First-principles data

1. rock-salt BaSe, [110] axis strained uniaxially by -1.5%: GW (G₀W₀@PBE) computed smallest direct gap 3.257 eV; vs measured: unstrained BaSe (NaCl type, Fm-3m): smallest direct gap 3.66 eV (single crystal, 2 K, direct gap at X point)
2. pyrite FeS2 (#205), under an applied pressure of 5 GPa: HSE computed smallest direct gap 1.816 eV
3. fluorite-type SrCl2 (#225), under an applied pressure of 1.5 GPa: GW (G₀W₀@LDA) (remark: doubtful: the step to a band edge, which was taken from another method's bands, may not hold here) computed smallest direct gap 8.095 eV; vs measured: SrCl2 (Fm-3m) at ambient pressure: band gap 7.5 eV
4. GeSiC2 (P-4m2), -1% biaxial strain in the (100) plane: mBJ computed smallest direct gap 2.466 eV
5. B3 AlP, +2.4% [110]/[001] shear strain: HSE computed smallest direct gap 4.063 eV; vs measured: unstrained AlP (F-43m): smallest direct gap 3.62 eV
6. C (Fd-3m), at 4 GPa: GW (G₀W₀@PBE) computed smallest direct gap 7.404 eV; vs measured: C (diamond, Fd-3m) at ambient pressure: smallest direct gap 7.3 eV (298 K)
7. fluorite CaF2, -1% (001) biaxial strain: PBE+D3(BJ) computed smallest direct gap 7.533 eV; vs measured: unstrained CaF2 (fluorite, Fm-3m): smallest direct gap 11.7 eV (single crystal, Γ15-Γ1 interband transition, above exciton peak, reflection spectra)
8. HT-LiCoO2: GW (G₀W₀@PBE) computed smallest direct gap 2.096 eV
9. InN: PBE0 computed smallest direct gap 1.382 eV; vs measured: band gap 0.7 eV (photoluminescence)
10. NaNSiO (#160): SCAN (remark: doubtful: the gap is so narrow that the bands may be crossed or inverted) computed smallest direct gap 0.136 eV
11. half-Heusler YPtSb, under an applied pressure of 2 GPa: GW (G₀W₀@PBE) computed smallest direct gap 0.901 eV; vs measured: YPtSb (F-43m) at ambient pressure: band gap 0.16 eV (high-temperature resistivity)
12. HfNiSn half-Heusler: GW (G₀W₀@LDA) computed smallest direct gap 1.628 eV
13. alpha-MgH2: GGA-PBEsol computed smallest direct gap 4.400 eV
14. GaAl3N4 (P-4m2): HSE06@PBE computed smallest direct gap 4.626 eV; vs measured: Al0.75Ga0.25N (alloy, wurtzite, P63mc): band gap 5.25 eV (film, 300 K, deep-UV photoluminescence)
15. ordered Ga0.5Al0.5Sb (#115): GGA-PBE computed smallest direct gap 0.342 eV
16. rock-salt SrTe, [001] axis strained uniaxially by -1%: HSE06@PBE computed smallest direct gap 3.202 eV; vs measured: unstrained SrTe (Fm-3m): smallest direct gap 3.6 eV (optical spectroscopy)
17. zinc-blende BP (#216): GW (G₀W₀@LDA) computed smallest direct gap 4.297 eV; vs measured: BP (F-43m): smallest direct gap 4.25 eV (film, photo- and electroreflectance)
18. Ge2Si (#141), +3% (001) biaxial strain: HSE06@PBE (remark: doubtful: a single step from semilocal orbitals may not be sound here) computed smallest direct gap 0.248 eV
19. wurtzite ZnS (#186), [0001] axis strained uniaxially by -3%: GW (G₀W₀@PBE) computed smallest direct gap 3.533 eV; vs measured: unstrained ZnS (2H, P63mc): band gap 3.91 eV (2 K, gap at Gamma)
20. chalcopyrite-type NaPN2, +1.5% (001) biaxial strain: GGA-PBEsol computed smallest direct gap 4.730 eV
21. CaCN2 (#166): GW (G₀W₀@PBEsol) computed smallest direct gap 6.145 eV
22. fluorite TiO2: r²SCAN computed smallest direct gap 2.227 eV; vs measured: TiO2 (anatase, I41/amd): smallest direct gap 3.5 eV
23. B3N2P (#119): GGA-PBE computed smallest direct gap 1.659 eV
24. LiBeSb (#129): GW (G₀W₀@PBE) computed smallest direct gap 1.296 eV
25. Sc2InN3 (#139): LAK computed smallest direct gap 1.163 eV
26. AlN, [11-20] axis strained uniaxially by +0.75%: HSE06@PBE computed smallest direct gap 5.468 eV; vs measured: unstrained AlN (wurtzite, P63mc): band gap 5.9 eV (300 K)
27. ordered ZnS0.5Te0.5 (#115): GGA-PBE computed smallest direct gap 0.913 eV
28. cubic BAs (F-43m), +3.6% uniaxial strain along [111], other dimensions held: GLLB-SC computed smallest direct gap 3.173 eV; vs measured: unstrained BAs (zinc blende, F-43m): smallest direct gap 4.12 eV (300 K, spectroscopic ellipsometry)
29. GaAs: HSE computed smallest direct gap 1.405 eV; vs measured: band gap 1.42 eV (300 K, bulk)
30. fluorite-type BaF2, under an applied pressure of 2.5 GPa: HSE computed smallest direct gap 9.159 eV; vs measured: BaF2 (Fm-3m) at ambient pressure: smallest direct gap 11.0 eV (far-UV reflectance)
31. AlBNAs (#160), [0001] axis strained uniaxially by -3%: GW (G₀W₀@PBE) computed smallest direct gap 1.878 eV
32. 3C-SiC (F-43m), -1% uniaxial strain along [001]: GGA-PBEsol computed smallest direct gap 4.432 eV; vs measured: unstrained SiC (cubic, F-43m): smallest direct gap 6.0 eV (300 K)